Calculated properties

## Au<sub>2</sub>IrSe<sub>6</sub>W in C2/m
r2SCAN+rVV10 results
density ρ: 8.86 g cm⁻³
energy relative to competing phases: 134 meV/atom
E<sub>coh</sub> per atom: 4.21 eV atom⁻¹
electronic density of states at the Fermi level N(E<sub>F</sub>): 0.36 per eV per atom

## Cu<sub>6</sub>Ga<sub>14</sub>GeNi<sub>12</sub>Sc<sub>6</sub> in R3
DFT-r2SCAN results
formation energy per atom: -0.5 eV atom⁻¹

## Cr<sub>2</sub>N<sub>3</sub>W in P6<sub>3</sub>/mmc
DFT-r2SCAN results
shear modulus μ: 167.4 GPa
Young modulus: 416 GPa

## LaNbO<sub>4</sub> in P3<sub>1</sub>21
DFT-r2SCAN results
mean atomic volume: 19 Å^3/atom
experimental value: LaNbO4 (C2/c): volume 13.95 Å³/atom (diffraction)

## Ga<sub>4</sub>MnRu<sub>4</sub>Zr in P4/mmm
DFT-r2SCAN results
density ρ: 9.49 g cm⁻³
energy relative to competing phases: 58 meV/atom
E<sub>coh</sub> per atom: 4.97 eV atom⁻¹
electronic density of states at the Fermi level N(E<sub>F</sub>): 0.29 per eV per atom

## Ni<sub>2</sub>O<sub>5</sub>Zr in Pbam
r2SCAN+U results
formation energy per atom: -2.0 eV atom⁻¹

## Mg3B6C8 in P21/c
diffusion Monte Carlo on cohesion (with LDA's fixed nodes, against r2SCAN) results
cohesive energy correction ΔE<sub>coh</sub> from diffusion quantum Monte Carlo: -0.11 eV atom⁻¹

## Ag<sub>4</sub>MnO<sub>3</sub>S in P1
r2SCAN+rVV10 results
largest local moment: 4.23 μ_B
magnetization: 0.00 T
absolute spin polarisation at the Fermi level: 0.00 %
E(lowest non-FM order) − E(FM): -32 meV per magnetic atom

## AsF<sub>8</sub>Sc in R-3m
r2SCAN+rVV10 results
net magnetic moment μ: 0.0 Bohr magnetons per atom

## CsYSn4S10 in P-1
r2SCAN+rVV10 results
mean atomic volume: 27 Å^3/atom

## FeO<sub>3</sub>Ti in Cc
r2SCAN+U results
computed bandgap energy: 1.7 eV

## P<sub>4</sub>S<sub>8</sub>Se<sub>2</sub> in I4<sub>1</sub>/amd
DFT-r2SCAN results
formation energy per atom: -0.2 eV atom⁻¹

## C14 Laves phase Fe<sub>2</sub>Ti
DFT-r2SCAN results
density ρ: 6.64 g cm⁻³
energy relative to competing phases: 7 meV/atom
E<sub>coh</sub> per atom: 4.88 eV atom⁻¹
electronic density of states at the Fermi level N(E<sub>F</sub>): 0.51 per eV per atom

## O<sub>20</sub>Ru<sub>4</sub>Si<sub>5</sub> in C2
r2SCAN+rVV10 results
net magnetic moment μ: 0.0 Bohr magnetons per atom

## F<sub>7</sub>NiZr in P2<sub>1</sub>
r2SCAN+U+rVV10 results
largest local moment: 2.22 μ_B
magnetization: 0.00 T
E(lowest non-FM order) − E(FM): -1 meV per magnetic atom

## CrNb<sub>8</sub>O<sub>7</sub>Ti in P4/mmm
DFT-r2SCAN results
density ρ: 7.16 g cm⁻³
energy relative to competing phases: 99 meV/atom
E<sub>coh</sub> per atom: 6.48 eV atom⁻¹
electronic density of states at the Fermi level N(E<sub>F</sub>): 0.33 per eV per atom

## (33-1) Cd<sub>3</sub>S<sub>2</sub>Se surface in Cc
r2SCAN+rVV10 results
surface energy per unit area: 0.5 J/m2

## BiCsMoSe<sub>5</sub> in P4/nmm
DFT-r2SCAN results
net magnetic moment μ: 0.0 Bohr magnetons per atom

## GeSb2O7 in Pnma
r2SCAN+rVV10 results
computed minimum direct band gap: 1.79 eV

## AcMn2P2 in I4/mmm
DFT-r2SCAN results
shear modulus μ: 43 GPa
Young modulus: 109 GPa

## CrSe<sub>2</sub>Ti in P-3m1
DFT-r2SCAN results
net magnetic moment μ: 0.0 Bohr magnetons per atom

## BS<sub>3</sub>SbSe in Cmcm
r2SCAN+rVV10 results
density ρ: 4.08 g cm⁻³
energy relative to competing phases: 282 meV/atom
E<sub>coh</sub> per atom: 3.58 eV atom⁻¹
electronic density of states at the Fermi level N(E<sub>F</sub>): 0.22 per eV per atom

## (100) Cr<sub>9</sub>Ga<sub>2</sub>Si surface in P4<sub>2</sub>/mmc
DFT-r2SCAN results
surface energy per unit area: 1.8 J/m2

## RuO3 in R-3c
r2SCAN+rVV10 results
computed bandgap energy: 0.0 eV